Computed values

1. Ni-Cu-Al compound Ni2Cu3Al2 [C2/m]: MACE-MPA-0 (machine-learned potential) volume 12.0 Å³/atom
2. titanium niobium carbide TiNb3C4 [Pm-3m]: SevenNet-0 (machine-learned potential) volume 11.2 Å³/atom
3. MgLu2Ag [Fm-3m]: PBEsol+SOC volume 22.9 Å³/atom
4. Sc2HfIr2 [P-3m1], +2.25% uniaxial strain along [11-20]: vdW-DF3-opt2 volume 19.6 Å³/atom
5. AgCu2 [P63/mmc]: DFT (PBEsol) volume 13.3 Å³/atom
6. magnesium mercury sulfide MgHgS2 [P-4m2], -2% uniaxial strain parallel to [100]: PET-OMAD-S (machine-learned potential) volume 23.7 Å³/atom
7. Ag-In-Sn compound Ag10InSn [C2/m]: PET-OMat-S (machine-learned potential) volume 18.7 Å³/atom
8. Sn7GeAs8Se8 [P2]: rVV10 volume 29.8 Å³/atom
9. hafnium vanadium nitride HfV3N4 [I4/mmm]: HSE06 hybrid DFT volume 9.3 Å³/atom
10. CaHOF [R3m], +1.6% biaxial strain parallel to (0001): SevenNet-l3i5 (machine-learned potential) volume 14.2 Å³/atom
11. Ga2AlB2As5 [Cm]: MS-PBEl volume 19.1 Å³/atom
12. Mg-Ag-In compound Mg4Ag3In [P4/mmm]: r²SCAN+D3(BJ) volume 18.5 Å³/atom
13. indium gallium antimonide In2Ga5Sb7 [R3m]: DFT (PBEsol) volume 30.3 Å³/atom
14. Sc-Cu-In compound ScCu4In [F-43m]: rMS-RPBEl volume 14.5 Å³/atom
15. CaRu2As2 [I4/mmm]: r2SCAN meta-GGA volume 18.1 Å³/atom
16. cubic LaFeO3: r2SCAN meta-GGA volume 11.8 Å³/atom; vs experimental value: LaFeO3 (Pnma): volume 12.10 Å³/atom (50 K, diffraction)
17. nickel aluminum hydride NiAlH6 [R-3]: BEEF-vdW (remark: doubtful: it relaxed to a cell whose proportions differ from the given one's by over 8%) volume 8.8 Å³/atom
18. hafnium tungsten vanadium carbide HfW2VC4 [I4/mmm]: PET-MAD-S 1.6 (machine-learned potential) volume 10.4 Å³/atom
19. MgCdSn2P2As2 [P1], +1.5% uniaxial strain parallel to [100]: PET-OMat-S (machine-learned potential) volume 27.5 Å³/atom
20. magnesium zinc oxide MgZnO2 [P4/mmm], -1% uniaxial strain parallel to [110]: DFT-LDA volume 9.2 Å³/atom
21. CuAgZnGeS4 [I-4]: PET-OMAD-S (machine-learned potential) volume 19.5 Å³/atom
22. CaZrPd2 [P4/mmm]: MS0 volume 20.6 Å³/atom
23. barium calcium silicide Ba3CaSi8 [R32]: HSE06 hybrid DFT volume 24.3 Å³/atom
24. strontium gallium aluminum sulfide SrGaAlS4 [P4/nbm]: optB88-vdW volume 23.8 Å³/atom